Computed values

Task: estimate the GGA-PBEsol result for GaAuLaCa in F-43m, cubic.
Answer: density of states within about 0.2 eV of the Fermi level 0.653 states/eV per atom and mean Fermi velocity 4.627 10⁵ m/s

Task: estimate the HSE12s result for Al4V2Y in I4/mmm, tetragonal.
Answer: density of states within about 0.2 eV of the Fermi level 0.412 states/eV per atom

Q: What does LDA (VWN) give for full-Heusler AlFeCo2 ((001) biaxial strain, ε = -1%)?
A: The density of states within about 0.2 eV of the Fermi level is 0.363 states/eV per atom, the mean Fermi velocity is 4.891 10⁵ m/s, the spin polarisation near the Fermi level is 23.84 % and the largest spin moment on one atom is 2.648 μB.
Experiment gives CoFe0.5Al0.5 (Pm-3m) an ordered moment of 2.68 μB (film, 10 nm, for Fe, 300 K, XMCD sum rules).

Task: estimate the rev-vdW-DF2 result for CaZnAuAl in Cmc21.
Answer: density of states within about 0.2 eV of the Fermi level 0.409 states/eV per atom

Q: What does TM give for ordered Si0.5Ge0.125Sn0.375 in R3m, rhombohedral ((0001) biaxial strain, ε = +2%)?
A: The density of states within about 0.2 eV of the Fermi level is 0.149 states/eV per atom.

Task: estimate the HSE06 result for Ru3Ta2Zr in P4/mmm, tetragonal.
Answer: density of states within about 0.2 eV of the Fermi level 0.592 states/eV per atom

Q: What does HSE06 give for CuGaW2O6 in R3?
A: The density of states within about 0.2 eV of the Fermi level is 0.377 states/eV per atom.

Task: estimate the SCAN result for 1T-NbTe2 (uniaxially strained by -1.5% along [1-100]).
Answer: density of states within about 0.2 eV of the Fermi level 0.632 states/eV per atom and mean Fermi velocity 4.598 10⁵ m/s

Q: What does r²SCAN+rVV10 give for Zn2MgSrGe2 in P-3m1, trigonal ((0001) biaxial strain, ε = -1.6%)?
A: The density of states within about 0.2 eV of the Fermi level is 0.113 states/eV per atom, the energy relative to the unstrained cell is 5.833 meV/atom and the mean in-plane stress, positive in tension is -2.920 GPa.

Task: estimate the HISS result for Ca2NiPt3 in R-3m.
Answer: density of states within about 0.2 eV of the Fermi level 0.585 states/eV per atom

Q: What does LDA+SOC give for CdI2-type TiTe2 (under +1.5% shear between [1-100] and [11-20])?
A: The density of states within about 0.2 eV of the Fermi level is 0.531 states/eV per atom and the mean Fermi velocity is 3.791 10⁵ m/s.

Q: What does GGA-PBEsol give for GaIn4N4Sb in R3m, rhombohedral (remark: doubtful)?
A: The density of states within about 0.2 eV of the Fermi level is 0.139 states/eV per atom.

Q: What does vdW-DF3-opt2 give for ScBaSe2 in R-3m, rhombohedral?
A: The density of states within about 0.2 eV of the Fermi level is 0.509 states/eV per atom and the mean Fermi velocity is 4.695 10⁵ m/s.

Q: What does HISS+SOC give for Mg2LaSi2 in I4/mmm, tetragonal?
A: The density of states within about 0.2 eV of the Fermi level is 0.354 states/eV per atom.

Q: What does r²SCAN+SOC give for HgPtTi in P4/nmm, tetragonal?
A: The density of states within about 0.2 eV of the Fermi level is 0.793 states/eV per atom.

Task: estimate the MS-B86bl result for Al5Rh3 in P4mm, tetragonal (constrained to the Ag3Al5 lattice).
Answer: density of states within about 0.2 eV of the Fermi level 0.444 states/eV per atom

Q: What does OFR2 give for Ti2SSeTe2 in P3m1, trigonal ((0001) biaxial strain, ε = -2.4%)?
A: The density of states within about 0.2 eV of the Fermi level is 0.442 states/eV per atom.

Q: What does r²SCAN+SOC give for Al2AuY in Cmcm, orthorhombic?
A: The density of states within about 0.2 eV of the Fermi level is 0.287 states/eV per atom.

Q: What does GGA-PBEsol give for Cu4PtLa in F-43m, cubic?
A: The density of states within about 0.2 eV of the Fermi level is 0.525 states/eV per atom, the shear modulus (Hill average) is 46.08 GPa, the Young's modulus (Hill average) is 124.1 GPa, the elastic constant C11 is 194.5 GPa, the elastic constant C12 is 104.9 GPa and the elastic constant C44 is 46.95 GPa.

Q: What does vdW-DF give for V5Sc in Cmmm, orthorhombic?
A: The density of states within about 0.2 eV of the Fermi level is 1.682 states/eV per atom.

Task: estimate the r²SCAN-L result for Sn2ZrSe4Te2 in P3m1, trigonal.
Answer: density of states within about 0.2 eV of the Fermi level 0.143 states/eV per atom

Task: estimate the HSE06+D3(BJ) result for NbBSe in R-3m, rhombohedral (uniaxially strained by -0.75% along [1-100]).
Answer: density of states within about 0.2 eV of the Fermi level 0.175 states/eV per atom, energy relative to the unstrained cell 0.741 meV/atom and uniaxial stress, positive in tension -2.341 GPa

Q: What does GGA-PBEsol give for ScRhPtSn in I-4m2?
A: The density of states within about 0.2 eV of the Fermi level is 0.370 states/eV per atom, the mean Fermi velocity is 3.036 10⁵ m/s, the shear modulus (Hill average) is 62.70 GPa, the Young's modulus (Hill average) is 167.7 GPa, the elastic constant C11 is 219.5 GPa and the elastic constant C12 is 136.0 GPa.

Q: What does vdW-DF-C09 give for RhNb4 in R-3m, rhombohedral?
A: The density of states within about 0.2 eV of the Fermi level is 0.895 states/eV per atom.